Computed values

Q: What does MACE-MPA-0 (machine-learned potential) give for monoclinic AlGa2InO6 (space group Cm)?
A: The volume per atom is 12 Å3/atom.

Q: What does optB88-vdW give for trigonal AlAs5Ga5Sb (space group P3m1)?
A: The volume per atom is 25 Å3/atom.

Task: estimate the PBE result for Sr2PbO3 (space group Immm).
Answer: volume per atom 18 Å3/atom

Q: What does rigid-ion Morse (force field) give for tetragonal Ba2O6SnTi (space group P4/mmm) ((110)-plane biaxial strain: -1.5%)?
A: The volume per atom is 13 Å3/atom.

Task: estimate the Tersoff (force field) result for orthorhombic GeSi (space group Imm2) (uniaxial strain ε = +0.8% along [100]).
Answer: volume per atom 21 Å3/atom

Task: estimate the LDA result for trigonal Ge5Si5Sn2 (space group P3m1).
Answer: volume per atom 23 Å3/atom

Q: What does PET-OMAD-S (machine-learned potential) give for GaAl2P3 (space group C222)?
A: The volume per atom is 20 Å3/atom.

Task: estimate the PET-OMat-S (machine-learned potential) result for tetragonal CMoSi (space group I4mm).
Answer: volume per atom 12 Å3/atom

Experiment gives FeGe (P213) a volume of 12.89 Å³/atom (diffraction).
Task: estimate the PBEsol result for hexagonal FeGe (AFM stacking of FM (0001) layers).
Answer: volume per atom 14 Å3/atom

When unstrained TiCu (P4/nmm) is measured, the volume is 14.22 Å³/atom (diffraction).
Q: What does SevenNet-l3i5 (machine-learned potential) give for gamma-TiCu (space group P4/nmm) (+1.6% uniaxial strain along [100])?
A: The volume per atom is 14 Å3/atom.

In the lab, BiFeO3 (R3c) at ambient pressure shows a volume of 12.36 Å³/atom (296 K, diffraction).
Task: estimate the PBE result for rhombohedral BiFeO3 (external pressure of 2.5 GPa).
Answer: volume per atom 12 Å3/atom

Task: estimate the PBE result for PbSnSSe (space group R3m).
Answer: volume per atom 28 Å3/atom